We ran PBEsol on As1 Ga1 In1 N1 (Pmm2) (-2% (100) biaxial strain) (remark: doubtful) and found that its energy relative to the unstrained structure is 6.380 meV/atom.

We ran PBE on Hg2SSe (R-3m) and found that its N(E) within ~0.2 eV of E_F is 0.510 states/eV per atom and its average Fermi velocity is 4.975 10⁵ m/s.

When Hf2 Mo1 N4 Nb1 (P3m1) is calculated with r2SCAN (remark: doubtful: it includes the strain energy of another functional's geometry), the formation energy is -1.14 eV per atom.

We ran PBE on W2MoO9 (Cmmm) (+1% biaxial strain in the (010) plane) and found that its energy relative to the unstrained structure is 4.022 meV/atom and its half-trace of the in-plane stress tensor (compression negative) is 4.438 GPa.

We ran PBE on Cu1 O3 Sn1 (R-3) (remark: not the ground state) and found that its atomic volume is 11.7 A^3/atom.

When CaAgP (P-62m) (+1% uniaxial strain along [0001]) is calculated with PBE, the computed energy gap is 0.00 eV.

We ran rev-vdW-DF2 on Cl2 Ni1 (Fm-3m) and found that its computed energy gap is 0.00 eV. As measured, Cl2 Ni1 (R-3m) has a band gap of 4.7 eV (single crystal, 100 K, photoconductivity).

When C2 N4 Si1 (Cc) is calculated with HSE06@PBE, the computed E_g (direct) is 3.141 eV.

When In3AlBi4 (P3m1) is calculated with MACE-MPA-0+D3(BJ) (machine-learned potential), the Hill-averaged shear modulus G_H is 9.39 GPa, the aggregate Young's modulus Y (VRH) is 26.08 GPa, the c11 is 49.33 GPa, the c12 is 33.88 GPa, the c13 is 30.21 GPa and the c33 is 66.62 GPa.

When Hf1 O8 Ti2 W1 (Cmmm) is calculated with PET-OMat-S (machine-learned potential), the atomic volume is 11.6 A^3/atom.

We ran HSE06 on O8 Si3 Sn1 (P3) (with the lattice vectors of GeSi₃O₈) and found that its computed energy gap is 5.40 eV.

We ran RPBE on 21R-SiC (R3m) (-1% (0001) biaxial strain) and found that its computed energy gap is 1.85 eV. In the lab, unstrained SiC (21R, R3m) shows a band gap of 2.86 eV (exciton energy gap, at 4.2 or 6 K).

We ran MACE-MPA-0 (machine-learned potential) on S4 Tl2 Zn1 Zr1 (C2/m) and found that its formation energy is -0.86 eV per atom.

We ran PBE+D3(BJ) on Al1 Ga1 O3 (Pmn2₁) and found that its computed E_g (direct) is 2.205 eV. In the lab, Al1 Ga1 O3 (alloy, R-3c) shows a band gap of 6.45 eV (film, XPS energy-loss onset).

When RuNiBi2 (P-3m1) (+1.6% biaxial strain in the (0001) plane, other dimensions held) is calculated with PBE, the N(E) within ~0.2 eV of E_F is 0.775 states/eV per atom, the energy relative to the unstrained structure is 6.829 meV/atom and the half-trace of the in-plane stress tensor (compression negative) is 3.271 GPa.

We ran PET-OMAD-S (machine-learned potential) on Ge2 Mg1 Sc1 (Amm2) (-1.6% (001) biaxial strain) and found that its energy relative to the unstrained structure is 5.173 meV/atom and its half-trace of the in-plane stress tensor (compression negative) is -2.886 GPa.

When LaSc3N4 (Pm-3m) (Imma order with 50% unlike pairs) is calculated with PBEsol (remark: doubtful: it includes the strain energy of another functional's geometry), the energy relative to the Cmmm ordering is 110.1 meV/atom.

When AgInS2 (Ama2) is calculated with PET-OMAD-S (machine-learned potential), the atomic volume is 24.0 A^3/atom. In the lab, AgInS2 (R-3m) shows a volume of 19.76 Å³/atom (diffraction).

We ran LDA on Ag2 O6 Si1 Te1 (R3) (+3.6% (0001) biaxial strain) and found that its half-trace of the in-plane stress tensor (compression negative) is 9.389 GPa.

When Ag1 Cl6 In1 K2 (Fm-3m) is calculated with r2SCAN, the Poisson's ratio (Hill) is 0.353, the longitudinal acoustic velocity (polycrystalline average) is 3.846 km s⁻¹, the v_t (polycrystal) is 1.833 km s⁻¹ and the Debye temperature Θ_D from the average sound velocity is 202.5 K.

When Mn1 Se4 Sr1 Ti1 (Imma) (biaxially strained by +3% in the (001) plane, cell otherwise fixed) is calculated with PBEsol, the ⟨d_NN⟩ is 2.610 Å, the d_min(Ti–first shell) is 2.547 Å and the largest Ti–ligand distance in the first coordination shell is 2.685 Å.

When galena (PbS) (Fm-3m) is calculated with PET-MAD-S 1.6 (machine-learned potential), the atomic volume is 26.8 A^3/atom. Measurements on it find a volume of 26.06 Å³/atom (250 K, diffraction).

We ran rev-vdW-DF2 on Hf1 S1 Se1 (P3m1) (uniaxially strained by +1.5% along [1-100]) and found that its atomic volume is 23.4 A^3/atom.

We ran WC on Co2 Hf1 Si2 (I4/mmm) and found that its N(E) within ~0.2 eV of E_F is 0.523 states/eV per atom.

We ran PBEsol on Mn3 Sn1 (P6₃/mmc) (remark: doubtful: it includes the strain energy of another functional's geometry) and found that its formation energy is 0.16 eV per atom.

We ran PET-OMat-S (machine-learned potential) on Ge2 Pb1 Si1 (R3m) and found that its lowest Γ-point phonon frequency excluding acoustic modes (imaginary reported as negative) is 41.68 cm⁻¹.

When Ge4SnSiN8 (R3m) (+0.5% biaxial strain in the (0001) plane) is calculated with revPBE, the atomic volume is 10.7 A^3/atom.

We ran PBE on Ge1 O4 Zr1 (Pmmm) and found that its formation energy is -2.40 eV per atom.

We ran PBEsol on Ge1 Ni4 Si3 Ti4 (Pm) (P = 8 GPa) and found that its N(E) within ~0.4 eV of E_F is 0.500 states/eV per atom.

When Co1 Fe7 (Immm) is calculated with MACE-MPA-0 (machine-learned potential), the formation energy is -0.02 eV per atom.

When Sr2BiNbO6 (I4/m) (at 2.5 GPa) is calculated with MACE-MPA-0 (machine-learned potential), the atomic volume is 15.1 A^3/atom.

We ran MACE-MPA-0 (machine-learned potential) on Fe3 N1 V1 (P4/mmm) (-0.5% (110) biaxial strain) and found that its atomic volume is 10.9 A^3/atom.